Calculated properties

DFT-r2SCAN predicts that the La-Rh-Ga compound La₂Rh₃Ga (R3̄m, rhombohedral) has an enthalpy of formation of -0.86 eV atom⁻¹.

DFT-r2SCAN predicts that Cl4 I1 In1 Sn2 (I4/mcm, tetragonal) has an enthalpy of formation of -0.94 eV atom⁻¹.

DFT-r2SCAN predicts that As4 Ge1 Sn1 Zn2 (I4̄, tetragonal) has an enthalpy of formation of -0.24 eV atom⁻¹.

DFT-PBEsol gives barium lanthanum gold antimonide (BaLaAu₂Sb₂) (P6̄m2, hexagonal) an enthalpy of formation of -0.96 eV atom⁻¹.

DFT-r2SCAN predicts that zirconium niobium silicide (Zr₂NbSi) (I4̄, tetragonal) has an enthalpy of formation of -0.51 eV atom⁻¹.

DFT-HSE06 predicts that rutile GeO2 (P42/mnm) has an enthalpy of formation of -1.70 eV atom⁻¹. Measurements on it find a formation enthalpy of -580.2 kJ/mol (crII, 298.15 K).

r2SCAN+rVV10 predicts that anatase-type tin dioxide has an enthalpy of formation of -1.85 eV atom⁻¹. As measured, SnO2 (tetragonal, P42/mnm) has a formation enthalpy of -580.7 kJ/mol (298 K).

r2SCAN+rVV10 predicts that antiperovskite Sr₃SbN has an enthalpy of formation of -1.17 eV atom⁻¹.

DFT-r2SCAN gives barium holmium tantalate (I4/m, tetragonal) an enthalpy of formation of -3.50 eV atom⁻¹.

r2SCAN+rVV10 predicts that barium cadmium iodide (BaCd₂I₆) (P2/c, monoclinic) has an enthalpy of formation of -1.10 eV atom⁻¹.

DFT-PBEsol gives the Mg-Ag-Cd compound MgAg₄Cd₃ (R3̄m, rhombohedral) an enthalpy of formation of -0.09 eV atom⁻¹.

r2SCAN+rVV10 gives silver niobium selenide (Ag₃NbSe₄) (I4̄3m, cubic) an enthalpy of formation of -0.31 eV atom⁻¹.

DFT-r2SCAN predicts that titanium copper antimonide (Ti₅CuSb₂) (I4/mcm, tetragonal) has an enthalpy of formation of -0.44 eV atom⁻¹.

DFT-r2SCAN predicts that magnesium imide (P3m1, trigonal) has an enthalpy of formation of -0.54 eV atom⁻¹.

DFT-r2SCAN predicts that CaTc2P2 (I4/mmm) has an enthalpy of formation of -0.86 eV atom⁻¹.

DFT-PBE predicts that TcSi (Pm-3m) has an enthalpy of formation of -0.42 eV atom⁻¹.

DFT-r2SCAN predicts that the Li-Sr-Tl compound Li₂SrTl (Fm3̄m, cubic) has an enthalpy of formation of -0.26 eV atom⁻¹.

r2SCAN+rVV10 predicts that PbV2O6 (C2/m) has an enthalpy of formation of -2.32 eV atom⁻¹. Experimentally, PbV2O6 (Pnma) has a formation enthalpy of -1842 kJ/mol, or -2.121 eV/atom (room-temperature solution calorimetry).

DFT-r2SCAN gives beryllium titanium nitride (Be₂TiN₂) (P3̄m1, trigonal) an enthalpy of formation of -1.23 eV atom⁻¹.

vdW-DF-cx predicts that Ga3 In1 S3 Se1 (P3m1, trigonal) has an enthalpy of formation of -0.58 eV atom⁻¹.

r2SCAN+rVV10 predicts that rubidium tantalum palladium arsenide (RbTaPdAs₂) (I4̄m2, tetragonal) has an enthalpy of formation of -0.61 eV atom⁻¹.

DFT-r2SCAN gives calcium palladium germanide (Ca₄Pd₆Ge₇) (Im3̄m, cubic) an enthalpy of formation of -0.69 eV atom⁻¹.

DFT-r2SCAN predicts that SrBeF4 (P21/c) has an enthalpy of formation of -3.92 eV atom⁻¹.

r2SCAN+rVV10 gives Cd3 Ge1 K2 P4 (Cm, monoclinic) an enthalpy of formation of -0.32 eV atom⁻¹.

DFT-r2SCAN predicts that SrNF (C2/m) has an enthalpy of formation of -2.38 eV atom⁻¹.

DFT-PBE gives Br2 Cl4 Hg1 (P2/m, monoclinic) an enthalpy of formation of -0.28 eV atom⁻¹.

DFT-r2SCAN predicts that Ca1 O13 Si3 Tb4 (P6₃, hexagonal) has an enthalpy of formation of -3.59 eV atom⁻¹.

r2SCAN+rVV10 predicts that KTe3 (C2/m) has an enthalpy of formation of -0.45 eV atom⁻¹.

DFT-r2SCAN gives the Nb-Pt-Al compound Nb₆PtAl (Pm3̄, cubic) an enthalpy of formation of -0.36 eV atom⁻¹.

DFT-r2SCAN predicts that titanium oxyfluoride (I4cm, tetragonal) has an enthalpy of formation of -3.48 eV atom⁻¹.

DFT-r2SCAN predicts that Li2RhH2 (I4/mmm) has an enthalpy of formation of -0.39 eV atom⁻¹.

DFT-r2SCAN gives Mg2In (I41/amd) an enthalpy of formation of -0.12 eV atom⁻¹.